DFT results

(010) orthorhombic dichromium boride surface, 5.5-Å-thick slab
functional: r²SCAN+rVV10
theoretical bandgap energy: 0.0 eV
experiment: bulk Cr2B (Fddd): band gap 0 eV (a metal, no gap)

MoTe2 (molybdenum ditelluride) (space group P-6m2), nanosheet, 4-layer
functional: r²SCAN+rVV10
directional harmonic mean hole mass ⟨1/m_h*⟩⁻¹: 0.630 m_e

(11-20) ScPdGa surface (space group P-6m2), 8.7-Å-thick slab
functional: GGA-PBEsol
work function: 4.3 eV

Co2Al5 (space group P63/mmc), Ga substituting for Co (12-fold site), 1 in 8
functional: HSE
density of states N(E) averaged over approximately E_F ± 0.4 eV: 0.261 states/eV per atom

(100) Pt2CuGa surface (space group I4/mmm), 4.0-Å-thick slab
functional: MS-PBEl
work function: 5.0 eV

W2Mo2S2Te5Se (space group Cm)
functional: PBEsol+DMFT
maximum dynamically screened moment of a d shell in the paramagnetic state: 0.037 Bohr magnetons
largest instantaneous d-shell magnetic moment: 1.764 Bohr magnetons

La3Au3Sb4 (space group I-43d), P substituting for Sb, 1 in 16
functional: PET-OMAD-S (machine-learned potential)
substitution energy: 0.4 eV

ZrRhSn (space group P-62c), point defect Pb_Sn, 1-in-12 replacement
functional: LDA
remark: doubtful: it includes the strain energy of another functional's geometry
substitution energy: 0.9 eV

Hf2Zr3Sb3 (space group P63/mcm), neutral Sb interstitial, 32-atom cell, from the pure elements
functional: SevenNet-l3i5 (machine-learned potential)
ΔE_f: -0.8 eV

V3Ag4 (space group Fmmm)
functional: r²SCAN
remark: doubtful: the cells may differ in a second way, such as a distortion that only some of them made, so their differences needn't come from the stated change
volume: 16 A^3/atom

RbSr2TaO5 (space group Immm)
functional: SevenNet-0 (machine-learned potential)
volume: 17 A^3/atom

In4P3Sb (space group P1), point defect Al_In (site 1 of 8), 1-in-16 replacement
functional: r²SCAN
lattice parameter a: 4.258 Å
unit cell dimension b: 7.390 Å
unit cell dimension c: 14.62 Å
average distance from the dopant site to its 4 nearest neighbors: 2.457 Å
volumetric strain based on volume per atom: -1.432 %